{"formula": "Bi4Sb2S3", "sg": "P-3m1", "xc": "rVV10", "bulk modulus [GPa]": 43}
{"formula": "AgAlSe2", "sg": "R-3m", "expt.": "AgAlSe2 (I-42d): volume = 23.83 Å³/atom (diffraction)", "xc": "WC", "volume [Å³ per atom]": 22.9}
{"formula": "NaLiGeF6", "sg": "P312", "xc": "HSE", "theoretical smallest direct gap [eV]": 9.036}
{"formula": "Hf2SnSTeSe4", "sg": "P1", "xc": "r2SCAN+D3(BJ)", "remark": "doubtful: it relaxed to a cell whose proportions differ from the given one's by over 8%", "bulk modulus [GPa]": 29}
{"formula": "RhAl", "sg": "P4/mmm", "xc": "HSE", "theoretical band gap [eV]": 0.00}
{"formula": "Mg6InSn", "sg": "P4/mmm", "xc": "HSE", "volume [Å³ per atom]": 22.4}
{"formula": "ZrMnCo3Cu", "sg": "R3m", "xc": "AM05", "remark": "doubtful: it includes the strain energy of another functional's geometry", "energy of mixing from ZrCo4Cu and ZrMn4Cu in the F-43m structure [meV/atom]": -15.49}
{"formula": "In2S2Te", "sg": "I41md", "xc": "AK13", "mean electronic relative permittivity": 4.523, "long-wavelength refractive index (mean over directions)": 2.127}
{"formula": "corundum-type V2O3", "case": "+0.8% axial strain in the [0001] direction", "xc": "GGA-PBEsol", "magnetic moment [μB per atom]": 0.44}
{"formula": "CaCdF4", "sg": "I4_1/amd", "xc": "HSE", "theoretical smallest direct gap [eV]": 6.577}
{"formula": "LaZn2Al2", "sg": "P4/mmm", "xc": "HSE", "density of states within about 0.2 eV of the Fermi level [states/eV per atom]": 0.215, "shear modulus (Hill average) [GPa]": 62.35, "Young's modulus (Hill average) [GPa]": 147.1, "elastic constant C11 [GPa]": 150.5, "elastic constant C12 [GPa]": 20.01, "elastic constant C13 [GPa]": 52.94}
{"formula": "Sr2AuAl", "sg": "R3m", "xc": "PET-OMat-S (machine-learned potential)", "bulk modulus [GPa]": 19}
{"formula": "TiAgCu4", "sg": "F-43m", "xc": "WC", "volume [Å³ per atom]": 13.1}
{"formula": "HfTiW", "sg": "Imma", "xc": "PET-OMat-S (machine-learned potential)", "bulk modulus [GPa]": 145}
{"formula": "CdHe2SnF6", "sg": "Fm-3m", "xc": "HSE", "formation energy [eV per atom]": -2.01}
{"formula": "K2Na2SnO4", "sg": "C2/m", "xc": "LDA", "theoretical band gap [eV]": 1.19}
{"formula": "Cs2ZrCl4Br2", "sg": "C2/m", "xc": "r²SCAN", "volume [Å³ per atom]": 33.2}
{"formula": "BiInSb2Te6", "sg": "Cm", "xc": "HSE06+D3(BJ)", "theoretical smallest direct gap [eV]": 0.907}
{"formula": "Mg2HfZn3", "sg": "P4/mmm", "xc": "GGA-PBEsol", "volume [Å³ per atom]": 17.1}
{"formula": "zinc-blende ZnS", "sg": "F-43m", "case": "+1% axial strain in the [110] direction", "xc": "Stillinger-Weber (force field)", "energy relative to the unstrained cell [meV/atom]": 0.361, "uniaxial stress, positive in tension [GPa]": 0.585}
{"formula": "HfSSe", "sg": "P3m1", "xc": "PET-OMAD-S+D3(BJ) (machine-learned potential)", "remark": "without LO-TO splitting", "highest zone-center phonon [cm⁻¹]": 327}
{"formula": "Mg4Zn4Se3S5", "sg": "P1", "xc": "r²SCAN", "mean electronic relative permittivity": 4.738, "long-wavelength refractive index (mean over directions)": 2.177}
{"formula": "IrO2", "sg": "P4_2/mnm", "case": "sheared by +1.12% between the [100] and [001] axes", "xc": "SCAN+rVV10", "density of states within about 0.2 eV of the Fermi level [states/eV per atom]": 0.470, "energy relative to the unstrained cell [meV/atom]": 0.350, "shear stress [GPa]": 1.350}
{"formula": "CoWN2", "sg": "P6_3mc", "xc": "HSE", "remark": "not the ground state", "formation energy [eV per atom]": -0.37}
{"formula": "MgCdSeS", "sg": "Pmm2", "case": "-2.25% (001) biaxial strain, out-of-plane dimension fixed", "xc": "HSE03", "lowest optical phonon at the zone centre (negative if imaginary) [cm⁻¹]": 38.75}
{"formula": "Na2AuH5", "sg": "I4mm", "xc": "HISS", "theoretical band gap [eV]": 2.01}
{"formula": "Pd2CuSn4", "sg": "R-3m", "case": "biaxially strained by -1.6% in the (10-10) plane", "xc": "HSE", "theoretical band gap [eV]": 0.00}
{"formula": "Pb4SSeTe2", "sg": "R3m", "xc": "r2SCAN+rVV10+SOC", "volume [Å³ per atom]": 30.5}
{"formula": "Ti2NiAg", "sg": "Fm-3m", "xc": "OFR2", "volume [Å³ per atom]": 15.0}
{"formula": "Mg2YZn3", "sg": "P4/mmm", "xc": "GGA-PBEsol", "bulk modulus [GPa]": 59}
{"formula": "CaAc2O4", "sg": "I4/mmm", "xc": "GGA-PBEsol", "formation energy [eV per atom]": -3.04}
{"formula": "pyrite-type GeN2", "case": "biaxially strained by +1% in the (001) plane", "xc": "r2SCAN+D3(BJ)", "volume [Å³ per atom]": 8.6}